Cu2ZnGeS2Se2 (space group No. 5) by HSE06 -> theoretical E_gap 1.33 eV; vs measured: Cu2ZnGeS2Se2 (alloy, I-4): band gap 1.69 eV (film, external quantum efficiency edge)
Ir2Pt (space group No. 164) by HSEsol -> theoretical E_gap 0.00 eV
Ga2Al5P7 (space group No. 160), -2% uniaxial deformation along [11-20] by HSE06 -> theoretical E_gap 2.05 eV
lead aluminate (space group No. 11), at the lattice parameters of CaAl2O4 by r2SCAN -> theoretical E_gap 3.26 eV
Ag2Cu5 (space group No. 166) by r2SCAN -> theoretical E_gap 0.00 eV
C5OsSe5 (space group No. 15) by r2SCAN+rVV10 -> theoretical E_gap 1.17 eV
C7H8N4S (space group No. 4), at a pressure of 1 GPa by RS-DDH -> theoretical E_gap 4.63 eV
MgCdZn2TeSe3 (space group Pm) by LDA -> theoretical E_gap 0.27 eV
Ba5Ga5Sn (space group No. 187) by HSEsol+SOC -> theoretical E_gap 0.00 eV
cubic PuAl3, +3% equibiaxial strain in (001) by LDA -> theoretical E_gap 0.00 eV
MnGe2SSe2 (space group No. 44) by HSE06 -> theoretical E_gap 0.65 eV
Tl4Se5Te (space group No. 87), at a pressure of 0.5 GPa by HSE06 -> theoretical E_gap 0.00 eV
Sr2PtCoSi2 (space group No. 115) by SCAN -> theoretical E_gap 0.00 eV
NaBaZrNbO6 (space group No. 216) by HSE06@PBE -> theoretical E_gap 4.26 eV
Hf2CoNi3Si4 (space group No. 8), shear strain of +2.25% between the [001] and [010] directions by r2SCAN -> theoretical E_gap 0.00 eV
InGaAlTe3 (space group Cm), +0.8% biaxial strain in the (001) plane by HSE06+D3 -> theoretical E_gap 1.84 eV
Sc3CoPt2 (space group No. 123), at a pressure of 8 GPa by PBEsol+DMFT -> theoretical E_gap 0.00 eV
SbB2NAs2 (space group Imm2), at 1 GPa by r2SCAN+D3(BJ) -> theoretical E_gap 0.00 eV
LaCe2Sn3Bi6 (space group No. 12) by PBEsol -> theoretical E_gap 0.00 eV
MnHgTe2 (space group No. 166), all spins aligned parallel by HSE06 -> theoretical E_gap 0.00 eV
CoNi3Cu2 (space group P-3m1) by MVS -> theoretical E_gap 0.00 eV
LuAuOS (space group No. 67) by HSE06 -> theoretical E_gap 0.78 eV
C6H6N4O2 (space group P-1), -3% biaxial strain in the (001) plane by HISS -> theoretical E_gap 4.55 eV
BaPb2Hf3O9 (space group No. 65) by SOGGA11-X -> theoretical E_gap 6.40 eV
NaTiS2 (space group P-3m1) by SCAN+rVV10 -> theoretical E_gap 0.00 eV
Mg2YAsO6 (space group No. 146), R3 ordering, 100% unlike pairs by PBEsol -> theoretical E_gap 3.60 eV
Mo2Pt2S5Te3 (space group P3m1) by rVV10 -> theoretical E_gap 0.00 eV
CaCuAsF (space group No. 129), uniaxial strain ∥ [100]: +1%, transverse dimensions constant by r2SCAN+D3(BJ) -> theoretical E_gap 0.00 eV
WMnFeGa (space group No. 93) by r2SCAN-L -> theoretical E_gap 0.00 eV
V3Hf4Ga (space group No. 47) by rVV10 (remark: doubtful) -> theoretical E_gap 0.00 eV
3R-TaSe2 (space group R3m), at 4 GPa by HSE06+D3(BJ) -> theoretical E_gap 0.00 eV; vs measured: TaSe2 (R3m) at ambient pressure: band gap 0 eV (a metal, no gap)
Na3TeF (space group Pm-3m) by r2SCAN -> theoretical E_gap 3.09 eV